| Compound | Space group | System | Theory | Remark | Result | expt. |
|---|---|---|---|---|---|---|
| TiMoH | Amm2 | -1.6% isotropic strain within the (001) plane | PBEsol | - | lattice constant a 4.066 Å; lattice constant b 3.328 Å; lattice constant c 4.937 Å; density 7.199 g/cm³; mean distance to the nearest neighbour 1.901 Å; shortest distance from H to its first shell of neighbours 1.786 Å | - |
| 6H-carborundum | - | -1.2% isotropic strain within the (11-20) plane | PET-OMat-S (machine-learned potential) | - | volume 10.3 Å³ per atom | unstrained SiC (6-layer polytype, P63mc): volume 10.36 Å³/atom (diffraction) |
| rhombohedral Sb | R-3m | started as R-3m | PBE+D3(BJ) | - | shear modulus (Hill average) 30.20 GPa; Young's modulus (Hill average) 74.00 GPa; elastic constant C11 101.8 GPa; elastic constant C12 26.17 GPa; elastic constant C13 28.08 GPa; elastic constant C33 53.22 GPa | shear modulus 20 GPa (trigonal), Young's modulus 77.9 GPa (as-cast), C11 99 GPa (rhombohedral A7, single crystal), C12 30.9 GPa (single crystal, 298 K), C13 29.2 GPa (single crystal, 295 K), C33 42.73 GPa (single crystal, 298 K) |
| HgCdSeTe | R3m | - | PBE | - | lowest optical phonon at the zone centre (negative if imaginary) 25.87 cm⁻¹ | - |
| CsGeI₂Br | P4/mmm | - | PBEsol | - | formation energy -1.09 eV per atom | - |
| rock-salt vanadium monocarbide | Fm-3m | - | WC | - | density of states within about 0.2 eV of the Fermi level 0.548 states/eV per atom; mean Fermi velocity 4.784 10⁵ m/s; shear modulus (Hill average) 226.2 GPa; Young's modulus (Hill average) 551.2 GPa; elastic constant C11 696.5 GPa; elastic constant C12 141.2 GPa | shear modulus 157 GPa (298 K), Young's modulus 430 GPa (cubic) |
| Li₄HfCO₆ | C2 | P = 16 GPa | AM05 | - | calculated band gap 4.23 eV | - |
| Bi₂Te₂Se | - | 2D sheet, biaxially strained in plane by +2% | HSE06@PBE | - | calculated band gap 1.33 eV | - |
| TaNb2CN2 | P3m1 | - | PBEsol | - | lattice constant a 2.963 Å; lattice constant c 8.553 Å; density 10.39 g/cm³; mean distance to the nearest neighbour 2.214 Å; shortest distance from Nb to its first shell of neighbours 2.205 Å; longest distance from Nb to its first shell of neighbours 2.252 Å | - |
| platinum monosilicide | P2₁3 | - | PET-MAD-S 1.6 (machine-learned potential) | without LO-TO splitting | highest zone-center phonon 294 cm⁻¹ | - |
| LaNaOS | P4/nmm | lattice fixed to that of LaAgOS | MS2 | - | calculated smallest direct gap 3.605 eV | - |
| Mn₆AlBSb | P-6 | - | PBE | - | density 7.173 g/cm³; mean distance to the nearest neighbour 2.300 Å; lattice constant a 6.595 Å; lattice constant c 3.006 Å; mean distance from the Mn site to its first shell of neighbours 2.633 Å | - |
| TeSe₅ | P1 | uniaxial strain ε = -2% along [001] | PBEsol | - | volume 25.2 Å³ per atom | - |
| lithium metagermanate | Cmc2₁ | - | HSE06@PBE | - | calculated band gap 5.56 eV | optical gap 6.0 eV |
| Hg2Nb2O7 | Fd-3m | +0.5% biaxial strain in the (001) plane | PBEsol | - | density 8.087 g/cm³; mean distance to the nearest neighbour 2.052 Å; shortest distance from Nb to its first shell of neighbours 1.969 Å; longest distance from Nb to its first shell of neighbours 1.977 Å; strain normal to the (001) plane -0.486 % | - |
| Ti₄VCN₄ | R3m | - | GFN1-xTB (tight binding) | - | shear modulus (Hill average) 105.3 GPa; Young's modulus (Hill average) 273.6 GPa; elastic constant C11 389.3 GPa; elastic constant C12 185.6 GPa; elastic constant C13 140.3 GPa; elastic constant C33 347.6 GPa | - |
| CdZn₂Te₃ | C222₁ | +2.25% isotropic strain within the (100) plane | GLLB-SC | - | calculated band gap 1.45 eV | - |
| WSSe | - | 2D sheet | GFN1-xTB (tight binding) | - | mean in-plane Young's modulus of the sheet 104.5 N/m | - |
| Ti2NbN3 | I4/mmm | - | PET-OMAD-S (machine-learned potential) | - | bulk modulus 258 GPa | - |
| CdHgTe₂ | P3m1 | - | Stillinger-Weber (force field) | without LO-TO splitting | highest zone-center phonon 198 cm⁻¹ | - |
| SnSiC₂ | P-6m2 | - | LDA | doubtful | hole mass (harmonic mean over directions) 0.571 m_e | - |
| ScCu₂InO₄ | P-3m1 | uniaxial strain ε = +1% along [1-100] | PBE | - | calculated smallest direct gap 0.947 eV | - |
| tantalum monoboride | Fm-3m | - | rev-vdW-DF2 | - | volume 12.1 Å³ per atom | TaB (Cmcm): volume 11.21 Å³/atom (diffraction) |
| Li₃AuI₄ | I4/mmm | - | PBE | without LO-TO splitting | highest zone-center phonon 176 cm⁻¹ | - |